Simulation summary

[MACE-MPA-0 (machine-learned potential)] Ge5Si4C (#44): energy of formation = 0.21 eV per atom
[r2SCAN] Al6RhIrW4 (#164): energy of formation = -0.38 eV per atom
[PBEsol] Cu3BaO4 (#65), +1.5% uniaxial strain along [001]: volume = 14.9 Å³ per atom [measured: unstrained Cu3BaO4 (Cmmm): volume = 14.80 Å³/atom (diffraction)]
[MACE-MPA-0 (machine-learned potential)] La3O (#167): elastic constant C44 = 16.26 GPa, Poisson's ratio (Hill average) = 0.323, longitudinal speed of sound in a polycrystal = 3.267 km/s, transverse speed of sound in a polycrystal = 1.669 km/s, elastic Debye temperature = 186.5 K